Calculations on the (010) facet of ordered Zr0.5Ti0.5Si [Pmc21, orthorhombic] (10.4 Å slab) with PBE yield a work function φ of 3.8 eV.

Calculations on the (110) facet of CaSrN [P2/m, monoclinic] (12.6 Å slab) with PBEsol yield a work function φ of 2.2 eV.

Calculations on the (100) facet of NiZrGe2 [Pmn21, orthorhombic] (5.9 Å slab) with r2SCAN yield a work function φ of 4.2 eV.

With WC, we obtain for the (11-20) facet of VNbN2 [P3m1, trigonal] (7.8 Å slab) a work function φ of 3.8 eV.

With optB88-vdW, we obtain for a sheet of Ge4H (with Cl for the outermost H) a work function φ of 6.0 eV.

With PBE, we obtain for the (100) surface of WGeSi [I4mm] (8.1 Å film) a work function φ of 4.8 eV.

Calculations on the (110) facet of Pb4InTe5 [I4/mmm, tetragonal] (12.8 Å slab) with PBEsol yield a work function φ of 4.2 eV.

With PBE, we obtain for the (11-20) facet of NbZrCN [R3m, rhombohedral] (9.6 Å slab) a work function φ of 3.3 eV.

With optB88-vdW, we obtain for a 2D form of TiPBr [Pmmn, orthorhombic] (1 monolayer) a work function φ of 5.7 eV.

Calculations on the (010) surface of FeCoB2 [Pmc21] (3.9 Å film) with PBEsol yield a work function φ of 4.7 eV.

With PBEsol, we obtain for the (110) facet of C11b Pd2Hf (12.1 Å slab) a work function φ of 4.3 eV.

Calculations on the (110) facet of RhMnP4 [P2/m, monoclinic] (9.7 Å slab) with PBE+rVV10L (remark: doubtful) yield a work function φ of 5.1 eV.

Calculations on the V_Mo^0 defect in a sheet of MoSe2 (36 atoms per supercell) with PBEsol yield a work function φ of 5.0 eV.

Calculations on the (10-11) facet of t-Te (19.2 Å slab) with HSE06+D3(BJ) yield a work function φ of 5.0 eV. Experimentally, Te (P3121) has a work function of 4.95 eV.

Calculations on the (10-11) surface of B6P [R-3m] (9.5 Å film) with optB88-vdW yield a work function φ of 5.9 eV.

Calculations on the (110) facet of ordered K0.5Na0.5Au [P4/mmm, tetragonal] (5.3 Å slab) with LDA yield a work function φ of 3.2 eV.

Calculations on the (100) facet of D022 Al3V (7.5 Å slab) with PBEsol yield a work function φ of 4.5 eV.

With LDA, we obtain for the (110) facet of B2 AlNi [Pm-3m, cubic] (4.0 Å slab) a work function φ of 4.8 eV. As measured, it has a work function of 4.81 eV (CsCl structure (B2), (110) face, photoemission low-energy cutoff).

Calculations on the (11-20) facet of PtCo [R-3m, rhombohedral] (8.0 Å slab) with PBEsol yield a work function φ of 4.8 eV.

With r2SCAN, we obtain for the (100) facet of CoFe4 [C2/m, monoclinic] (10.4 Å slab) (remark: doubtful) a work function φ of 4.6 eV.

With PBE, we obtain for the (100) surface of AuCu [Pmmn] (8.4 Å film) a work function φ of 4.8 eV.

Calculations on the (001) surface of MnP-type PdSi [Pnma] (6.2 Å film) with PBE yield a work function φ of 4.5 eV.

With PBEsol, we obtain for the (100) facet of PdRuGe2 [P21, monoclinic] (14.5 Å slab) a work function φ of 4.5 eV.

With PBE, we obtain for a (001) film of NiSi (about 8 Å thick, with Al for the outermost Si) a work function φ of 4.0 eV.